{"formula": "ordered Mg0.5Zn0.5O", "sg": "#156", "case": "-1.5% uniaxial strain along [0001]", "xc": "GGA-PBEsol", "remark": "without LO-TO splitting", "highest zone-center phonon frequency [cm⁻¹]": 539}
{"formula": "magnesium zinc scandium oxide (MgZnSc4O8)", "sg": "#216", "xc": "GGA-PBEsol", "remark": "doubtful: it includes the strain energy of another functional's geometry", "formation energy [eV per atom]": -3.16}
{"formula": "barium copper selenide (Ba2CuSe3)", "sg": "#174", "xc": "GGA-PBE", "formation energy [eV per atom]": -1.05}
{"formula": "intermetallic WAl", "sg": "#67", "xc": "PET-OMat-S (machine-learned potential)", "volume [Å³ per atom]": 15.9}
{"formula": "B3N2P", "sg": "P-6m2", "xc": "r2SCAN+rVV10", "volume [Å³ per atom]": 11.4}
{"formula": "ordered Ga0.5In0.5N", "sg": "#156", "case": "at 0.5 GPa", "xc": "PET-OMat-S (machine-learned potential)", "remark": "without LO-TO splitting", "highest zone-center phonon frequency [cm⁻¹]": 625}
{"formula": "ordered Mg0.75Zn0.25O", "sg": "#15", "xc": "MACE-MPA-0 (machine-learned potential)", "energy relative to the C2/m order with 42% unlike pairs [meV/atom]": -0.174}
{"formula": "ordered Cd0.5Zn0.5Se", "sg": "#160", "xc": "WC", "theoretical band gap [eV]": 0.60, "experiment": "Cd0.5Zn0.5Se (alloy, F-43m): band gap = 2.1 eV (experimental value quoted from Adachi's 2009 compilation)"}